With BLYP, we obtain for Pb2 Se3 [#15] (remark: doubtful: it includes the strain energy of another functional's geometry) an E_form of -0.30 eV atom⁻¹. Calculations on As1 Mn1 Mo1 [#215] (uniaxially strained by +0.75% along [110]) with r2SCAN meta-GGA yield a crystal density of 8.131 g/cm3, a mean NN distance of 2.434 angstrom, a shortest Mn–neighbor distance in the first coordination shell of 2.373 angstrom, a maximum first-shell bond length around manganese of 2.550 angstrom and an average strain perpendicular to the loading direction of -0.245 %. With r²SCAN+SOC, we obtain for Hf4 N4 Zr1 [#87] (-0.5% isotropic strain within the (001) plane) (remark: doubtful: the average over energy may be far from the value at the Fermi level itself, and can even change the other way) a density of states N(E) averaged over approximately EF ± 0.2 eV of 0.423 states/eV per atom. With HSE06+D3, we obtain for C₅H₃I₂N [#42] (under 1 GPa) a volume per atom of 15.5 Å^3/atom. Experiment gives C5H3I2N (Fmm2) at ambient pressure a volume of 16.30 Å³/atom (148 K, diffraction). With r2SCAN meta-GGA, we obtain for InGa6Sb5As2 [R3m] a volume per atom of 28.0 Å^3/atom. With DFT-LDA, we obtain for Ba2 Cu1 Fe1 O3 S1 [#129] (-2.4% isotropic strain within the (100) plane) a calculated bandgap of 0.00 eV. With r2SCAN meta-GGA, we obtain for ordered CsRbAuP₀.₅As₀.₅ [#6] a harmonic mean of the directional hole effective masses of 1.195 m0. With TASK, we obtain for CsTaAs2O8 [C2/m] a calculated smallest valence-to-conduction band gap at the same k-point of 4.215 eV. With HISS, we obtain for Hg2 Mg4 Pd1 [#166] a bulk modulus K of 56 GPa. With DFT (PBEsol), we obtain for As1 Er1 Pd1 [#216] (constrained to the ErPdSb lattice) a density of states N(E) averaged over approximately EF ± 0.2 eV of 2.851 states/eV per atom, a mean magnitude of the group velocity on the Fermi surface of 0.625 10⁵ m/s, an electron spin polarization in an energy window around EF of -90.70 % and a maximum spin magnetic moment on a single atom of 2.601 μ_B. With GW (G0W0 from PBEsol), we obtain for CuAu-ordered In₀.₅Ga₀.₅P (-2.4% isotropic strain within the (001) plane) a calculated bandgap of 1.70 eV. In experiments on unstrained In0.5Ga0.5P (phase not stated), the band gap is 1.86 eV (lattice-matched to GaAs; varies with ordering). Calculations on Pd5 Pt1 [#189] with r²SCAN+SOC yield a volume per atom of 15.0 Å^3/atom. With r²SCAN+rVV10, we obtain for Ca3Fe2O4Cl2 [I4/mmm] an E_form of -2.45 eV atom⁻¹. Calculations on Hf4 Mn5 W1 [#123] with r2SCAN meta-GGA (remark: doubtful; without LO-TO splitting) yield a top zone-centre optical mode of 314 cm^-1. Calculations on Ge1 Hf1 Ru1 [#187] with DFT-LDA yield an E_form of -0.60 eV atom⁻¹. Calculations on Al4 In2 P5 Sb1 [#156] with HSE06 hybrid DFT yield a calculated smallest valence-to-conduction band gap at the same k-point of 1.337 eV. Calculations on orthorhombic lead(II) zirconate (+2% isotropic strain within the (001) plane) with r2SCAN meta-GGA yield an average electron effective mass of 0.38 m0. With r²SCAN+D3(BJ), we obtain for As4 Te3 [#166] (+1.2% isotropic strain within the (0001) plane) a calculated bandgap of 0.00 eV. Calculations on Bi4 S1 Sc5 [#139] with r2SCAN meta-GGA yield an E_form of -1.04 eV atom⁻¹. With r2SCAN meta-GGA, we obtain for C2 Cd1 Ge1 Zr4 [#187] a reflectivity R(λ = 589 nm) of 53.22 %, a refractive index at a wavelength of 589 nm of 2.637, a k at 589 nm of 3.053, a refractive index at a wavelength of 193 nm of 1.970 and a k at 193 nm of 2.178. Calculations on O8 Si1 W1 Y2 [#82] with MGGAC yield an average electron effective mass of 2.34 m0. With OFR2, we obtain for VTi2Si3C6 [P3m1] (+2% uniaxial strain along [11-20]) a volume per atom of 11.6 Å^3/atom. With HSE06 hybrid DFT, we obtain for Nb1 Ni2 Zn3 [#123] a calculated bandgap of 0.00 eV. Calculations on Au1 Ca1 Cu1 Sn2 [#13] with r2SCAN meta-GGA yield a density of states N(E) averaged over approximately EF ± 0.4 eV of 0.367 states/eV per atom. Calculations on CdMnAu2 [Fm-3m] with DFT (PBEsol) yield a density of states N(E) averaged over approximately EF ± 0.2 eV of 0.450 states/eV per atom, a mean magnitude of the group velocity on the Fermi surface of 8.055 10⁵ m/s, an electron spin polarization in an energy window around EF of -35.48 %, a modulus of rigidity (Hill average) of 20.48 GPa, a Hill-averaged Young's modulus of 58.29 GPa and a stiffness matrix element C11 of 128.8 GPa. Calculations on Zn4MnSe4Te [I-4] (on the lattice of Cd4MnSe4Te) with PBEsol+U yield a magnetic moment of 0.50 μB per atom. With r²SCAN-L, we obtain for C3 N1 V6 [#146] a density of states N(E) averaged over approximately EF ± 0.2 eV of 0.666 states/eV per atom. Calculations on Al2 Na1 O6 Ta1 [#148] with BEEF-vdW (remark: doubtful) yield a harmonic mean of the directional hole effective masses of 2.603 m0. Calculations on C₆H₁₂N₃OP [#160] (under 8 GPa) with rVV10 yield an average electron effective mass of 0.93 m0. With rSCAN, we obtain for Pt1 Rh1 W6 [#123] (remark: doubtful: it includes the strain energy of another functional's geometry) an E_form of 0.10 eV atom⁻¹. With ωB97X, we obtain for Bi1 P1 S4 Te2 [#1] a calculated bandgap of 6.27 eV. With HSE06 hybrid DFT, we obtain for Cd1 Cl6 Pb1 [#148] a bulk modulus K of 20 GPa.